DFT results

formula & symmetry & system & method & remark & result & expt. \\
\hline
NbMoS$_4$ & #187 & - & optB86b-vdW & - & heat of formation -1.03 eV atom⁻¹ & - \\
BaAuSi & #198 & - & r2SCAN & - & heat of formation -0.70 eV atom⁻¹ & - \\
Ni$_3$PdSi$_4$ & #11 & - & r2SCAN & - & net magnetic moment μ 0.00 μ_B/atom & - \\
Sc4SeS4 & C2/m & - & r2SCAN & - & crystallographic density D$_x$ 3.52 g/cm³; ΔE vs. competing phases 43 meV/atom; cohesive energy 5.51 eV atom⁻¹; DOS(E$_F$) 0.44 per eV per atom & - \\
Zr$_3$CdO & #63 & - & r2SCAN & - & net magnetic moment μ 0.00 μ_B/atom & - \\
TaAlB & #63 & - & r2SCAN, for the best-conducting or the mean polarisation & above a zero of ε1 at 1.58 eV that is too damped to count & ħω_p of the lowest plasmon (most conductive polarisation or polarisation average) 21.02 eV & - \\
In$_3$SbSe$_6$ (001) & #12 & - & r2SCAN+rVV10 & - & surface energy γ 0.14 J/m² & - \\
Nb5Si3 & I4/mcm & (411) surface & r2SCAN & - & work function 4.04 eV & - \\
BaCo$_2$(AsO$_4$)$_2$ & #147 & - & r2SCAN+U & - & V/N 16.8 A^3/atom & BaCo2(AsO4)2 (R-3): volume 13.08 Å³/atom (293 K, diffraction) \\
YZr3Ir2 & Pmc21 & (010) surface & r2SCAN & - & surface energy γ 1.41 J/m² & - \\
SmRhSn & #189 & - & r2SCAN & - & average interband ε$_2$ from 800 to 2500 nm 18.9; average C$_{abs}$/V of a small sphere in water (λ = 700–1350 nm) 5.6 μm² per μm³; average C$_{abs}$/V of a small sphere in water (λ = 400–700 nm) 12.2 μm² per μm³ & - \\
ordered Cd$_{0.25}$Zn$_{0.75}$S & #215 & - & r2SCAN+rVV10 & - & crystallographic density D$_x$ 4.39 g/cm³; ΔE vs. competing phases 17 meV/atom; cohesive energy 3.23 eV atom⁻¹ & - \\